Simulation summary

With DFT-r2SCAN, we obtain for Cd<sub>2</sub>Bi<sub>2</sub>S<sub>4</sub>IBr (Cm) a density ρ of 6.135 g cm⁻³, an average nearest-neighbour interatomic distance of 2.665 Å, a unit cell dimension a of 13.26 Å, a length of lattice vector b of 4.071 Å, a c-axis length of 9.817 Å and a lattice parameter β (conventional cell) of 92.44 °.
Calculations on Si2GeN4 (Imma) with DFT-PBE yield a density ρ of 4.856 g cm⁻³, an average nearest-neighbour interatomic distance of 1.838 Å, a unit cell dimension a of 5.623 Å, a length of lattice vector b of 5.643 Å, a c-axis length of 7.967 Å and an average distance from Ge to its 4 nearest neighbors of 1.973 Å.
With DFT-PBEsol, we obtain for Al<sub>3</sub>Ga<sub>3</sub>As<sub>2</sub>P<sub>4</sub> (Cm) a density ρ of 3.697 g cm⁻³, an average nearest-neighbour interatomic distance of 2.376 Å, a unit cell dimension a of 17.01 Å, a length of lattice vector b of 3.911 Å, a c-axis length of 7.822 Å and a lattice parameter β (conventional cell) of 103.3 °.
Calculations on TiTa<sub>2</sub>VO<sub>8</sub> (P2/m) with DFT-PBEsol yield a density ρ of 7.394 g cm⁻³, an average nearest-neighbour interatomic distance of 1.972 Å, a unit cell dimension a of 4.693 Å, a length of lattice vector b of 2.995 Å, a c-axis length of 9.408 Å and a lattice parameter β (conventional cell) of 90.91 °.
With DFT-PBE, we obtain for NaGa<sub>3</sub> (Fm-3m) a density ρ of 4.797 g cm⁻³, an average nearest-neighbour interatomic distance of 2.966 Å, a unit cell dimension a of 6.850 Å and an average distance from Ga to its 8 nearest neighbors of 2.966 Å.
Calculations on Al<sub>2</sub>B<sub>2</sub>PN<sub>3</sub> (Imm2) with PBE+D3(BJ) yield a density ρ of 2.662 g cm⁻³, an average nearest-neighbour interatomic distance of 1.671 Å, a unit cell dimension a of 2.823 Å, a length of lattice vector b of 29.44 Å, a c-axis length of 4.460 Å and a mean nearest-neighbour distance of N of 1.600 Å.
With DFT-PBEsol, we obtain for CuAg<sub>3</sub>Br<sub>4</sub> (P-43m) a density ρ of 5.448 g cm⁻³, an average nearest-neighbour interatomic distance of 2.510 Å, a unit cell dimension a of 5.994 Å, an average distance from Ag to its 4 nearest neighbors of 2.659 Å and an average distance from Cu to its 4 nearest neighbors of 2.421 Å.
With DFT-PBE, we obtain for rhombohedral perovskite lanthanum aluminate a density ρ of 6.348 g cm⁻³, an average nearest-neighbour interatomic distance of 2.039 Å, a unit cell dimension a of 5.418 Å, a c-axis length of 13.20 Å and an average distance from Al to its 6 nearest neighbors of 1.924 Å. Experiment gives it a density of 6.532 g/cm³ (perovskite, from unit-cell volume) and a = 3.792 Å (pseudocubic perovskite, single crystal, pseudocubic cell).
With DFT-PBE, we obtain for AlIn2BN4 (Cm) a density ρ of 5.714 g cm⁻³, an average nearest-neighbour interatomic distance of 1.802 Å, a unit cell dimension a of 11.47 Å, a length of lattice vector b of 3.211 Å, a c-axis length of 5.658 Å and a lattice parameter β (conventional cell) of 115.6 °.
With DFT-PBEsol, we obtain for Pt<sub>9</sub>GaSn<sub>2</sub> (P-3m1) a density ρ of 18.27 g cm⁻³, an average nearest-neighbour interatomic distance of 2.777 Å, a unit cell dimension a of 5.616 Å, a c-axis length of 6.866 Å, an average distance from Ga to its 12 nearest neighbors of 2.787 Å and an average distance from Sn to its 12 nearest neighbors of 2.817 Å.
Calculations on Al<sub>5</sub>InN<sub>3</sub>P<sub>3</sub> (P31m) with DFT-PBE yield a density ρ of 3.325 g cm⁻³, an average nearest-neighbour interatomic distance of 2.073 Å, a unit cell dimension a of 6.110 Å, a c-axis length of 5.943 Å, a mean nearest-neighbour distance of Al of 1.998 Å and a mean nearest-neighbour distance of In of 2.235 Å.
Calculations on Mg<sub>2</sub>SnGe<sub>5</sub>O<sub>8</sub> (Pm) with DFT-PBEsol yield a density ρ of 5.093 g cm⁻³, an average nearest-neighbour interatomic distance of 1.968 Å, a unit cell dimension a of 4.250 Å, a length of lattice vector b of 3.993 Å, a c-axis length of 12.79 Å and a lattice parameter β (conventional cell) of 98.49 °.
Calculations on HfSiN<sub>2</sub>O (Cc) with DFT (LDA) yield a density ρ of 5.626 g cm⁻³, an average nearest-neighbour interatomic distance of 1.717 Å, a unit cell dimension a of 9.993 Å, a length of lattice vector b of 5.578 Å, a c-axis length of 5.309 Å and a lattice parameter β (conventional cell) of 91.34 °.
Calculations on Hf<sub>2</sub>TiN<sub>3</sub> (R32) with DFT-PBEsol yield a density ρ of 11.20 g cm⁻³, an average nearest-neighbour interatomic distance of 2.207 Å, a unit cell dimension a of 5.217 Å, a c-axis length of 8.433 Å, an average distance from Ti to its 6 nearest neighbors of 2.228 Å and an average distance from Hf to its 6 nearest neighbors of 2.240 Å.
Calculations on CoRuNi<sub>3</sub>Si<sub>10</sub> (Imm2) with DFT-r2SCAN yield a density ρ of 5.184 g cm⁻³, an average nearest-neighbour interatomic distance of 2.320 Å, a unit cell dimension a of 3.790 Å, a length of lattice vector b of 5.454 Å, a c-axis length of 19.12 Å and an average distance from Co to its 8 nearest neighbors of 2.305 Å.
Calculations on ZrVS<sub>8</sub> (P422) with DFT-PBEsol yield a density ρ of 3.662 g cm⁻³, an average nearest-neighbour interatomic distance of 2.219 Å, a unit cell dimension a of 5.397 Å, a c-axis length of 6.206 Å and an average distance from S to its 3 nearest neighbors of 2.405 Å.
With DFT-PBE, we obtain for Ba<sub>3</sub>SrIn<sub>4</sub>O<sub>10</sub> (P1) a density ρ of 5.950 g cm⁻³, an average nearest-neighbour interatomic distance of 2.229 Å, a unit cell dimension a of 6.027 Å, a length of lattice vector b of 6.216 Å, a c-axis length of 9.362 Å and an average distance from Ba to its 7 nearest neighbors of 2.815 Å.
With DFT-PBE, we obtain for Hf<sub>2</sub>GeSiO<sub>8</sub> (C2/m) a density ρ of 7.514 g cm⁻³, an average nearest-neighbour interatomic distance of 1.884 Å, a unit cell dimension a of 9.237 Å, a length of lattice vector b of 6.047 Å, a c-axis length of 4.636 Å and a lattice parameter β (conventional cell) of 91.32 °.
With DFT-PBE, we obtain for Li<sub>4</sub>I<sub>3</sub>Cl (Pm-3m) a density ρ of 3.673 g cm⁻³, an average nearest-neighbour interatomic distance of 2.927 Å, a unit cell dimension a of 5.855 Å, an average distance from Cl to its 6 nearest neighbors of 2.927 Å and an average distance from I to its 6 nearest neighbors of 2.927 Å.
Calculations on ZnHg3Te4 (P-43m) with DFT-PBEsol yield a density ρ of 7.421 g cm⁻³, an average nearest-neighbour interatomic distance of 2.715 Å, a unit cell dimension a of 6.411 Å, an average distance from Hg to its 4 nearest neighbors of 2.819 Å and an average distance from Zn to its 4 nearest neighbors of 2.653 Å.
With DFT-PBE, we obtain for SiGeN<sub>2</sub>O (Cc) a density ρ of 3.639 g cm⁻³, an average nearest-neighbour interatomic distance of 1.707 Å, a unit cell dimension a of 5.672 Å, a length of lattice vector b of 9.143 Å, a c-axis length of 5.667 Å and a lattice parameter β (conventional cell) of 116.0 °.
Calculations on Cd<sub>2</sub>Ag<sub>2</sub>AsPO<sub>8</sub> (Amm2) with DFT-PBEsol yield a density ρ of 6.212 g cm⁻³, an average nearest-neighbour interatomic distance of 1.810 Å, a unit cell dimension a of 6.935 Å, a length of lattice vector b of 5.663 Å, a c-axis length of 9.181 Å and an average distance from P to its 4 nearest neighbors of 1.562 Å.
Calculations on Ni<sub>2</sub>AlIn<sub>5</sub> (P2/m) with DFT-PBE yield a density ρ of 7.233 g cm⁻³, an average nearest-neighbour interatomic distance of 2.760 Å, a unit cell dimension a of 5.746 Å, a length of lattice vector b of 3.329 Å, a c-axis length of 8.840 Å and a lattice parameter β (conventional cell) of 102.8 °.
With DFT-r2SCAN, we obtain for Y<sub>2</sub>ScInAlN<sub>5</sub> (Imm2) a density ρ of 5.778 g cm⁻³, an average nearest-neighbour interatomic distance of 2.247 Å, a unit cell dimension a of 3.245 Å, a length of lattice vector b of 4.697 Å, a c-axis length of 16.39 Å and an average distance from Sc to its 6 nearest neighbors of 2.278 Å.
Calculations on YGaIn4N6 (P-3m1) with DFT-PBEsol yield a density ρ of 7.867 g cm⁻³, an average nearest-neighbour interatomic distance of 2.299 Å, a unit cell dimension a of 3.284 Å, a c-axis length of 15.86 Å, an average distance from Y to its 6 nearest neighbors of 2.342 Å and an average distance from Ga to its 6 nearest neighbors of 2.217 Å.
Calculations on cubic CsSnBr3 (Pm-3m) with DFT-r2SCAN yield a density ρ of 4.092 g cm⁻³, an average nearest-neighbour interatomic distance of 3.163 Å, a unit cell dimension a of 5.842 Å and an average distance from Br to its 2 nearest neighbors of 2.921 Å. In experiments on CsSnBr3 (Pm-3m), a = 5.803 Å (cubic perovskite, 300 K, powder XRD).
With DFT-r2SCAN, we obtain for NbW<sub>2</sub>V<sub>3</sub>C<sub>3</sub> (R3) a density ρ of 10.07 g cm⁻³, an average nearest-neighbour interatomic distance of 2.060 Å, a unit cell dimension a of 5.172 Å, a c-axis length of 13.87 Å, an average distance from Nb to its 3 nearest neighbors of 2.171 Å and an average distance from W to its 3 nearest neighbors of 2.122 Å.
With DFT-PBEsol, we obtain for SnGeSi<sub>4</sub>O<sub>12</sub> (C2) a density ρ of 3.366 g cm⁻³, an average nearest-neighbour interatomic distance of 1.652 Å, a unit cell dimension a of 8.879 Å, a length of lattice vector b of 4.904 Å, a c-axis length of 11.23 Å and a lattice parameter β (conventional cell) of 90.58 °.
With rVV10, we obtain for WMoTe<sub>2</sub>S<sub>2</sub> (P3m1) a density ρ of 7.510 g cm⁻³, an average nearest-neighbour interatomic distance of 2.560 Å, a unit cell dimension a of 3.400 Å, a c-axis length of 13.23 Å, an average distance from Te to its 3 nearest neighbors of 2.756 Å and an average distance from S to its 3 nearest neighbors of 2.462 Å.
With DFT-PBE, we obtain for LaYO<sub>2</sub>H<sub>2</sub> (P4/nmm) a density ρ of 5.151 g cm⁻³, an average nearest-neighbour interatomic distance of 2.333 Å, a unit cell dimension a of 7.807 Å, a c-axis length of 5.540 Å, an average distance from La to its 8 nearest neighbors of 2.436 Å and an average distance from Y to its 8 nearest neighbors of 2.367 Å.
With DFT-PBEsol, we obtain for Ta2NbVO10 (Pm) a density ρ of 5.905 g cm⁻³, an average nearest-neighbour interatomic distance of 1.839 Å, a unit cell dimension a of 3.900 Å, a length of lattice vector b of 3.785 Å, a c-axis length of 12.68 Å and a lattice parameter β (conventional cell) of 90.07 °.
Calculations on LaNi<sub>2</sub>Pt<sub>3</sub> (Cmmm) with DFT-PBE yield a density ρ of 13.48 g cm⁻³, an average nearest-neighbour interatomic distance of 2.669 Å, a unit cell dimension a of 5.138 Å, a length of lattice vector b of 9.463 Å, a c-axis length of 4.262 Å and an average distance from Ni to its 6 nearest neighbors of 2.574 Å.